Calculated properties

Calculations on RbYCr2O6 (P4/mmm) with HSE06 yield a maximum local spin moment of 1.814 μB.

With PBEsol, we obtain for NiPdFe2 (P3m1) (at 5 GPa) (remark: doubtful: a reported test of magnetic order or of stability may not show what is said of it) a maximum local spin moment of 2.651 μB.

Calculations on a sheet of NiI2 with PBEsol (remark: not the ground state) yield a maximum local spin moment of 1.240 μB.

With PBEsol, we obtain for ZnCoO2 (P3m1) (spins alternating (0001) planes) a maximum local spin moment of 2.484 μB and a total energy with respect to the ferromagnetically initialised solution of 0.42 meV per Co atom.

With r²SCAN, we obtain for InMn4O8 (P63mc) a maximum local spin moment of 4.390 μB.

Calculations on a free-standing 2D crystal of H2MnO2 with PBE+D2 yield a maximum local spin moment of 4.162 μB.

With r²SCAN, we obtain for AlFeLa2O6 (P4/mmm) (at 20 GPa) (remark: doubtful) a maximum local spin moment of 2.095 μB.

Calculations on NiYBaO4 (Pnma) with PBE+U yield a maximum local spin moment of 1.410 μB.

With LDA, we obtain for Ni2P2S3Se3 (R3) a maximum local spin moment of 0.860 μB.

With PBEsol, we obtain for VBiK4Cl12 (R-3m) a maximum local spin moment of 0.631 μB.

Calculations on Ni6V6B (Fd-3m) with PBE yield a maximum local spin moment of 0.000 μB.

With r²SCAN, we obtain for CaCrO3 (Pnma) a maximum local spin moment of 2.080 μB. As measured, CaCrO3 (Pnma) has an ordered moment of 1.2 μB (perovskite, for Cr, quoted experimental value).